rMS-RPBEl gives Ag<sub>2</sub>Hg<sub>2</sub>P<sub>2</sub>Se<sub>5</sub>S<sub>3</sub> [P1, #1] a hole conductivity effective mass (directional harmonic mean) of 0.698 mₑ.

BEEF-vdW gives Rh<sub>3</sub>IrAl<sub>4</sub> [P4/mmm, #123] a DOS near E<sub>F</sub> (about ±0.2 eV) of 0.326 states/eV per atom.

HISS predicts that Al<sub>2</sub>GaP<sub>3</sub>Ge<sub>3</sub>S<sub>3</sub> [P31m, #157] has a theoretical energy band gap of 1.88 eV.

HSE06 gives Mn<sub>2</sub>FeCo [Pmm2, #25] (at 4 gigapascals) (remark: without LO-TO splitting) a highest Γ-point phonon frequency of 324 1/cm.

r2SCAN predicts that Ba<sub>3</sub>Sc<sub>4</sub>O<sub>9</sub> [R-3, #148] ((11-20) biaxial strain, ε = +4.5%) has a cell volume per atom of 15.4 Å3/atom.

PBEsol predicts that MgCdO<sub>2</sub> [R3m, #160] (remark: doubtful) has an average high-frequency dielectric constant of 4.870 and a directionally averaged long-wavelength refractive index of 2.207.

MACE-MPA-0 (machine-learned potential) predicts that Zr<sub>4</sub>RuCu [Cmmm, #65] (remark: without LO-TO splitting) has a highest Γ-point phonon frequency of 194 1/cm.

PBEsol predicts that Cd2Y [Fd-3m] has a DOS near E<sub>F</sub> (about ±0.2 eV) of 1.029 states/eV per atom, a direction-averaged Drude plasma frequency of 3.742 eV, a direction-averaged ρλ of 14.25 10⁻¹⁶ Ω m², a Hill-averaged shear modulus G<sub>H</sub> of 39.96 GPa, an aggregate Young's modulus Y (VRH) of 101.6 GPa and an elastic stiffness constant C<sub>11</sub> of 119.2 GPa.

PBEsol gives Ba<sub>2</sub>MgAl<sub>2</sub>As<sub>4</sub> [C2/m, #12] a theoretical direct gap E<sub>g</sub>,dir of 0.441 eV.

r²SCAN+D3(BJ) gives MgSc<sub>2</sub>GeN<sub>4</sub> [I-42m, #121] (constrained to the MgSc<sub>2</sub>SiN<sub>4</sub> lattice) a minimum optical phonon frequency ω<sub>min</sub> at the Γ point (imaginary modes negative) of 237.9 1/cm, an average high-frequency dielectric constant of 5.473, a directionally averaged long-wavelength refractive index of 2.340 and a birefringence Δn (n<sub>e</sub> − n<sub>o</sub>) of 0.028.

MACE-MPA-0 (machine-learned potential) gives La<sub>4</sub>Fe<sub>2</sub>Zn<sub>2</sub>BC [I4/mmm, #139] a formation energy of -0.16 eV atom⁻¹.

r²SCAN+rVV10 gives TiSe<sub>2</sub> [R-3m, #166] a cell volume per atom of 22.7 Å3/atom. Experimentally, TiSe2 (P-3m1) has a volume of 21.60 Å³/atom (diffraction).

PBEsol+DMFT predicts that ZrRu<sub>2</sub>Ge [Fm-3m, #225] has a max. long-lived d moment (PM state) of 0.000 μ_B and a largest instantaneous d-shell magnetic moment of 1.443 μ_B.

PBEsol0 predicts that tetragonal BaO<sub>2</sub> [I4/mmm, #139] ([001]–[110] shear strain: +3.6%) has a theoretical energy band gap of 4.44 eV.

BEEF-vdW predicts that Cu<sub>4</sub>Zn<sub>2</sub>SiGeS<sub>8</sub> [Pm, #6] has a theoretical energy band gap of 0.99 eV.

r2SCAN gives CsSr<sub>2</sub>O<sub>6</sub>I [R3, #146] an elastic stiffness constant C<sub>44</sub> of 20.20 GPa, a Poisson's ratio (Hill) of 0.345, a longitudinal sound velocity v<sub>l</sub> (polycrystalline) of 4.353 km/s, an aggregate shear-wave velocity V<sub>S</sub> of 2.116 km/s and an elastic Debye temperature θ<sub>D</sub> of 270.0 K.

r2SCAN predicts that Cu2ZnSiS4 [Pmn21] has a minimum optical phonon frequency ω<sub>min</sub> at the Γ point (imaginary modes negative) of 65.73 1/cm, an average high-frequency dielectric constant of 6.695 and a directionally averaged long-wavelength refractive index of 2.587.

MACE-MPA-0 (machine-learned potential) predicts that GdCo<sub>2</sub>IrPt<sub>2</sub> [Imma, #74] has a Hill-averaged shear modulus G<sub>H</sub> of 67.52 GPa, an aggregate Young's modulus Y (VRH) of 179.6 GPa, a maximum phonon frequency at Γ (simulation cell) of 227.0 1/cm, a ΔE<sub>mix</sub> vs. P6/mmm GdIr<sub>3</sub>Pt<sub>2</sub> and P6/mmm GdCo<sub>3</sub>Pt<sub>2</sub> of -3.115 meV/atom, a Poisson's ratio (Hill) of 0.330 and a longitudinal sound velocity v<sub>l</sub> (polycrystalline) of 4.318 km/s.

LDA predicts that LuWN<sub>3</sub> [R3c, #161] has an average high-frequency dielectric constant of 12.42 and a directionally averaged long-wavelength refractive index of 3.524.

PBE0+SOC predicts that HgPbS2 [P-4m2] (at 1 GPa) has a cell volume per atom of 29.7 Å3/atom.

r2SCAN predicts that h-MgO ((11-20) biaxial strain, ε = +1.5%) has a cell volume per atom of 11.1 Å3/atom. In experiments on unstrained MgO (Fm-3m), the volume is 9.33 Å³/atom (298 K, diffraction).

PET-OMAD-S (machine-learned potential) gives Sc<sub>2</sub>PBi [P6<sub>3</sub>/mmc, #194] ((11-20) biaxial strain, ε = +0.5%) an energy difference ΔE with respect to the unstrained lattice of 0.385 meV/atom and a mean in-plane normal stress in the tension-positive convention of 0.557 GPa.

GW (G₀W₀@r²SCAN) gives FeRu<sub>3</sub>Ga<sub>12</sub> [Amm2, #38] ((001) biaxial strain, ε = +1.2%) a theoretical direct gap E<sub>g</sub>,dir of 0.651 eV.

HSE06 predicts that NbPt<sub>3</sub> [P4/mmm, #123] (constrained to the MoPt<sub>3</sub> lattice) has a theoretical energy band gap of 0.00 eV.

optB86b-vdW gives MnPb2 [I4/mcm] a magnetic moment per atom of 0.00 μ_B/atom.

LDA predicts that TiSnPt<sub>3</sub>Se<sub>10</sub> [P3m1, #156] (at 1.5 gigapascals) has a DOS near E<sub>F</sub> (about ±0.4 eV) of 0.303 states/eV per atom.

HSE06 predicts that Ti<sub>3</sub>Mo<sub>3</sub>Ge<sub>2</sub>Si [P-62m, #189] (+1% [0001] uniaxial strain) has a minimum optical phonon frequency ω<sub>min</sub> at the Γ point (imaginary modes negative) of 112.1 1/cm.

WC gives BaLaAu2Sn2 [C2/m] a DOS near E<sub>F</sub> (about ±0.4 eV) of 0.432 states/eV per atom.

PET-MAD-S 1.6 (machine-learned potential) predicts that Sc3In2N5 [C2/m] has a formation energy of -1.30 eV atom⁻¹.

LDA gives Ni3Sn-type LaAl<sub>3</sub> (remark: doubtful) a DOS near E<sub>F</sub> (about ±0.2 eV) of 0.298 states/eV per atom.

r²SCAN+D3(BJ) gives LiAg<sub>5</sub>In<sub>2</sub>Al<sub>4</sub>Se<sub>12</sub> [I-4, #82] a theoretical energy band gap of 1.47 eV.

HSE06 gives Pb<sub>2</sub>H<sub>2</sub>O<sub>2</sub>ClBr [P3m1, #156] a formation energy of -1.11 eV atom⁻¹.